DFT results

| Formula | Symmetry | experiment | Theory | Static ε_r |
|---|---|---|---|---|
| rock-salt LiH | - | static permittivity 12.9 (298 K, lithium-7 isotope) | r2SCAN+D4 | 13.4 |
| spinel ZnGa2O4 | No. 227 | static permittivity 10.5 (microwave Hakki-Coleman resonator) | r²SCAN | 10.4 |
| CdCl2-type NiI2 | - | static permittivity 6.2 (along c, infrared reflectivity) | PBE | 8.8 |
| BaZnF4 | Cmc21 | - | RPBE | 15.9 |
| B3 AlP | - | static permittivity 9.8 (300 K) | r2SCANh | 9.2 |
| CaTa2O6 | Pnma | CaTa2O6 (phase not stated): static permittivity 21.2 (ceramic, sintered at 1600 C) | HSE06 | 40.7 |
| rock-salt NaBr | Fm-3m | static permittivity 6.44 (298 K, at 1.6 kHz) | PBE+D3 | 6.1 |
| monoclinic Ba3V4O13 | No. 15 | static permittivity 9.6 (polycrystal, microwave dielectric measurement) | revPBE+D3 | 10.6 |
| melilite-type Ca2ZnSi2O7 | - | static permittivity 11 (polycrystal, microwave measurement) | PBE0 | 11.6 |
| brown phase BaNd2CuO5 | - | static permittivity 17.6 (ceramic, microwave frequency) | HSE06+D3 | 19.2 |
| monoclinic CaV2O6 | No. 12 | static permittivity 10.2 (powder, microwave dielectric measurement) | r2SCAN+rVV10 | 11.8 |
| kotoite (Mg3(BO3)2) | - | static permittivity 7.2 (powder, microwave dielectric measurement) | PBE+D3 | 7.5 |